* MgSnO3 (R3c): r2SCAN bulk modulus B0 176 GPa
* BaSrSF2 (P3m1): r2SCAN+U, at the ground state's structure estimated EC − E_5d(Ce³⁺) 0.31 eV
* PbTa2O6 (P-31m): r2SCAN bulk modulus B0 107 GPa
* Mg9Zn2O10(OH)F (P2/m): r2SCAN+rVV10 volume per atom 9.3 Å3/atom
* Cu23O12 (P222): r2SCAN+U+rVV10 (remark: the magnetic order is undecided) largest atomic magnetic moment 0.16 μB, magnetization 0.03 T, magnitude of the spin polarization at the Fermi level 71 %, lowest energy among non-FM spin configurations, referenced to FM 0.0 meV per magnetic atom
* TlSbO3 (Fd-3m): r2SCAN volume per atom 15.0 Å3/atom; vs lab value: TlSbO3 (P6322): volume = 17.40 Å³/atom (diffraction)
* Cd3SiO5 (P4_2/mcm): r2SCAN bulk modulus B0 137 GPa
* Fe4Ni5Al10 (120) surface (I4/m): r2SCAN work function Φ 4.70 eV
* Hg2SO4 (P2/c): DD-RSH-CAM with spin-orbit coupling calculated minimum direct energy gap less the fundamental gap with the dielectric-dependent range-separated hybrid DD-RSH-CAM 0.85 eV
* LaYI2Cl4 (R32): r2SCAN+U ΔSCF, scaled to measurement estimated position of the lowest-energy 4f–5d absorption of trivalent cerium 3.19 eV
* RaIrGa4 (Pmma): r2SCAN bulk modulus B0 60 GPa
* Ti3TaC4 (Pm-3m): r2SCAN density 7.43 g/cm³, energy relative to the most stable decomposition products 0 meV/atom, energy of cohesion 7.52 eV/atom, density of states at the Fermi energy 0.21 per eV per atom
* ordered In0.25Al0.75Sb (P-43m): HSE06+D3 formation energy per atom -0.16 eV/atom
* Sc3Hf2Ni2Cu3Sn5 (C2): r2SCAN volume per atom 19.3 Å3/atom
* alpha-AgVO3: G₀W₀@r2SCAN (with r2SCAN's spin-orbit coupling added) calculated min. direct gap (G0W0, incl. SOC) 3.47 eV, calculated G0W0+SOC direct–fundamental gap difference 0.21 eV
* Sr2PtTiO6 (P2_1/c): r2SCAN volume per atom 12.1 Å3/atom
* Ti4C3N (Pm-3m), neutral C vacancy: r2SCAN with the RPA's correction carbon vacancy energy E_vac with the random-phase approximation (RPA) correction 0.77 eV
* Ag2CdSi2P4 (110) surface (I-4): r2SCAN+rVV10 specific surface energy 0.54 J/m²
* NaSr6O6F (R-3): r2SCAN bulk modulus B0 80 GPa
* Ti6C5H (C2/m), nonmagnetic calculation: r2SCAN density 4.74 g/cm³, energy of cohesion 6.69 eV/atom, density of states at the Fermi energy 0.317 per eV per atom
* LiF (Fm-3m): r2SCAN net spin moment 0.00 μ_B/atom
* YGe3 (021) surface (Cmcm): LDA work function Φ 4.66 eV
* Li2ZnF4 (P4122): r2SCAN volume per atom 10.2 Å3/atom
* V2O5 (P4/n): HSEsol net spin moment 0.00 μ_B/atom